Q: What does r2SCAN give for TiWGe2 (P4mm) (remark: without LO-TO splitting)?
A: The highest-frequency Γ mode without LO–TO splitting is 343 cm^-1.

Task: estimate the SevenNet-l3i5 (machine-learned potential) result for TiHf₂C₂N (P3̄m1).
Answer: formation energy from the elements -1.29 eV per atom

Task: estimate the HSE06@PBE result for antifluorite Na2S (Fm-3m) (+2% biaxial strain in the (001) plane).
Answer: computed band gap 3.36 eV

In experiments on BN (hexagonal layered, P63/mmc), the smallest direct gap is 6.36 eV (film, 300 K, photocurrent excitation spectroscopy).
Task: estimate the HSE06@PBE result for BN (Fmm2) (+3% biaxial strain in the (010) plane).
Answer: computed Eg^dir 5.684 eV